* BiOBr (#62), under biaxial strain of +0.75% in the (001) plane: HSEsol calculated minimum direct band gap 3.760 eV [experiment: unstrained BiOBr (P4/nmm): smallest direct gap = 3.0 eV (293 K, optical absorption)]
* HfSSe (#156), [11̄00]–[0001] shear strain: +4.5%: HSE calculated minimum direct band gap 2.398 eV
* ZnCdS₂ (#115), uniaxial strain ε = -4.5% along [100]: HSE06@PBE calculated minimum direct band gap 2.189 eV
* Zn₂CdMgSe₄ (#6): GGA-PBE calculated minimum direct band gap 1.320 eV
* Ge₃Si₃N₈ (#6): GGA-PBEsol calculated minimum direct band gap 3.323 eV
* wurtzite ZnO (#186): B3LYP calculated minimum direct band gap 2.880 eV [experiment: band gap = 3.4 eV]
* Mg4TeSSe2 (Pm): HSE06@PBE calculated minimum direct band gap 2.704 eV
* ZrSiO₄ (#65), in the unit cell of TiSiO₄: GW (G0W0 from PBE) calculated minimum direct band gap 3.077 eV